DFT results

R-Nb2O5 (C2/m) (-3% uniaxial strain along [001]) was studied in PET-OMat-S (machine-learned potential), where its min. optical phonon freq. at Γ (imag. as negative) equals 74.83 1/cm.
CdHgZnSe3 (Cc) was studied in GGA-PBEsol, where its formation energy per atom equals -0.47 eV/atom.
Si4C3Ge (I-42m) (+1% uniaxial strain along [110], other dimensions held) was studied in HSE, where its nearest-neighbor distance averaged over all atoms equals 1.967 Å, its shortest center-to-vertex distance in the Si coordination polyhedron equals 1.912 Å and its longest Si–X distance (X = first-shell neighbor) equals 1.974 Å.
barium aluminum tantalate (Ba2AlTaO6) (Fm-3m, no. 225) was studied in SevenNet-l3i5 (machine-learned potential) (remark: without LO-TO splitting), where its top zone-centre optical mode equals 744 1/cm.
Within r²SCAN+D3(BJ), F2FrK (R-3m, no. 166) (remark: doubtful) is found to have a directionally averaged hole effective mass (harmonic mean) of 3.209 mₑ.
Within LDA, MgRuPb2O6 (C2/m) is found to have a net magnetic moment μ of 0.00 Bohr magnetons per atom.
Pb6STe6Zn (R3m, no. 160) was studied in r²SCAN, where its directionally averaged hole effective mass (harmonic mean) equals 0.930 mₑ.
Within PET-OMat-S (machine-learned potential), ordered MnS0.75Te0.25 (Cm, no. 8) (remark: not the ground state) is found to have a bulk modulus B0 of 39 GPa.
Within mBJ, ordered YSc0.5In0.5N2 (Cmmm, no. 65) is found to have a directionally averaged hole effective mass (harmonic mean) of 0.490 mₑ.
vanadium monophosphide (VP) (P-6m2, no. 187) was studied in vdW-DF-cx, where its calculated electronic band gap equals 0.00 eV.
Ir3PtSn8 (Pm-3m, no. 221) was studied in HSE, where its formation energy per atom equals -0.44 eV/atom.
MgZnGe2As4 (I-4) was studied in HSE, where its formation energy per atom equals -0.29 eV/atom.
strontium monotelluride (SrTe) (P6_3/mmc, no. 194) (pressurized to 4.5 GPa) was studied in optB88-vdW, where its min. optical phonon freq. at Γ (imag. as negative) equals 93.56 1/cm.
ordered Cd0.4Zn0.6S0.6Se0.4 (R3m, no. 160) was studied in M08-SO, where its calculated electronic band gap equals 3.48 eV.
Experimentally, unstrained TiSi2 (C54, Fddd) has a resistivity of 18 μΩ cm. Within GGA-PBEsol, C54 titanium disilicide (Fddd, no. 70) (+2% biaxial strain parallel to (010)) is found to have a room-temperature resistivity of 12.4 uOhm cm.
When Co2ScSn (Fm-3m) is measured, the volume is 14.81 Å³/atom (diffraction). Co2ScSn (Fm-3m, no. 225) was studied in r²SCAN, where its volume per atom equals 14.8 Å^3/atom.